DFT results

## (010)-oriented Ba3Lu2O6 surface [Cmce, #64]
DFT-r2SCAN results
valence band maximum below the vacuum level: 4.05 eV

## Ba3In2O5Cl2 [I4/mmm, #139]
r²SCAN+rVV10, without spin-orbit coupling, averaged at 300 K, over all directions results
⟨m_h*⟩: 0.84 m_e

## (11-20)-oriented V3Ru4Si surface [R-3m, #166]
DFT-r2SCAN results
E_vac − E_F: 4.64 eV

## (0001)-oriented InGaSe3 surface [P61, #169]
DFT-r2SCAN results
remark: may be polar
surface energy σ: 0.38 J/m^2

## Ba3GaN3 [P63/m, #176]
DFT-HSE06 results
calculated lowest direct bandgap: 1.28 eV
calculated E_gap with SO coupling: 1.17 eV

## Ca2Pd2Cd [Immm]
DFT-r2SCAN results
theoretical density: 5.95 g/cc
energy above the convex hull of competing phases: -22 meV/atom
cohesive energy of the solid: 3.36 eV/atom
electronic DOS g(E_F): 0.40 per eV per atom

## BaZrO3 [I4/mcm, #140]
DFT-r2SCAN results
shear modulus: 96 GPa
E: 240 GPa
measured: BaZrO3 (Pm-3m): shear modulus = 97.2 GPa (polycrystal, 96% dense, 298 K), Young's modulus = 240.5 GPa (polycrystal, 96% dense, 298 K)

## LaAu [Pnma]
DFT-r2SCAN results
theoretical density: 10.12 g/cc
energy above the convex hull of competing phases: -73 meV/atom
cohesive energy of the solid: 4.56 eV/atom
electronic DOS g(E_F): 0.69 per eV per atom

## Sc2GeTe4 [C2/m, #12]
G0W0 with spin-orbit coupling results
calculated band-gap energy: 0.86 eV

## Sr3Ga2O6 [P1, #1]
DFT-r2SCAN results
B_0: 85 GPa

## Pb3TiO6 [Cmc21, #36]
DFT-HSE06 results
calculated lowest direct bandgap: 2.14 eV

## Ca8La8CuCo7Nb8O48 [P1, #1]
r²SCAN+U results
magnetic moment: 0.03 μB per atom

## Ca2PtRhO6 [C2/m, #12]
DFT-r2SCAN results
largest atom-resolved magnetic moment: 0.47 μB
magnetization: 0.00 T
min(E_non-FM) − E_FM: -10 meV per magnetic atom

## LaCoSb2 [P4/nmm, #129]
DFT-r2SCAN results
largest atom-resolved magnetic moment: 1.46 μB
magnetization: 0.00 T
magnitude of the spin polarization at the Fermi level: 0.00 %
min(E_non-FM) − E_FM: -23 meV per magnetic atom

## cubic Co3O4
DFT-r2SCAN results
average volume per atom: 9.3 A^3/atom
measured: volume = 9.43 Å³/atom (301 K, diffraction)

## Sc2Co3Si [P63/mmc, #194]
DFT-r2SCAN results
B_0: 137 GPa

## Li2CdSiS4 [Pmn21, #31]
DFT-r2SCAN results
calculated band-gap energy: 3.23 eV
measured: band gap = 3.76 eV (orthorhombic)

## BiSe2 [P21/c, #14], spin polarization neglected
DFT-r2SCAN results
theoretical density: 7.27 g/cc
cohesive energy of the solid: 2.73 eV/atom

## TlV4O10 [C2/m, #12]
DFT-r2SCAN results
B_0: 67 GPa

## RbLaI4 [C2/c, #15]
the study of doping limits (r²SCAN+rVV10, against HSE06's band edges) results
depth of the n-type pinning level below the bottom of the conduction band: 0.23 eV

## (211)-oriented CsCl-type CaPd surface
DFT-r2SCAN results
E_vac − E_F: 2.82 eV

## AuTi5N4 [P63/mmc, #194]
DFT-PBEsol results
average volume per atom: 10.8 A^3/atom

## TlTb5Te4 [I4/m, #87], Zn_i center
DFT-r2SCAN results
remark: 4f moments left out
binding energy E_b of one inserted Zn atom: -2.08 eV
voltage for inserting one zinc atom: -1.04 V
relaxation volume of one Zn interstitial: 19.7 Å³
M_tot(host cell + one Zn atom) − M_tot(host cell): 0.00 μB

## Y3ScO6 [R-3, #148]
DFT-r2SCAN results
theoretical density: 4.80 g/cc
energy above the convex hull of competing phases: -4 meV/atom
cohesive energy of the solid: 7.20 eV/atom

## ScMoO4 [C2/m]
r²SCAN0 results
formation energy per atom: -2.80 eV/atom

## CsGaP [Immm, #71]
DFT-r2SCAN results
shear modulus: 13 GPa
E: 33 GPa

## Li3GdI3Br3 [R3, #146]
r²SCAN+rVV10 results
remark: the magnetic order is undecided
magnetic moment: 0.70 μB per atom

## CuZn2GaTe4 [I-42m]
DFT-r2SCAN results
theoretical density: 5.76 g/cc
energy above the convex hull of competing phases: 5 meV/atom
cohesive energy of the solid: 2.80 eV/atom

## ordered Cd0.0625Zn0.9375O [Cm, #8]
r²SCANh results
magnetic moment: 0.00 μB per atom

## Zr2NbC3 [Pnma, #62]
DFT-r2SCAN results
elongation of the equilibrium crystal habit: 1
equilibrium crystal shape (ECS) flatness: 1.004
fractional area of the dominant set of symmetry-equivalent faces on the Wulff polyhedron: 67 %
weighted surface energy of the Wulff shape: 1.56 J/m^2
nanoparticle formation energy (size 5 nm): -0.707 eV/atom
particle sphericity from the Wulff construction: 0.81

## Hf3TiN [C2/m]
DFT-r2SCAN results
formation energy per atom: -0.82 eV/atom

## Sc3GaN2 [P63/mmc]
DFT-r2SCAN results
elongation of the equilibrium crystal habit: 1.45
equilibrium crystal shape (ECS) flatness: 1
fractional area of the dominant set of symmetry-equivalent faces on the Wulff polyhedron: 55 %
weighted surface energy of the Wulff shape: 1.62 J/m^2
nanoparticle formation energy (size 5 nm): -1.454 eV/atom
particle sphericity from the Wulff construction: 0.92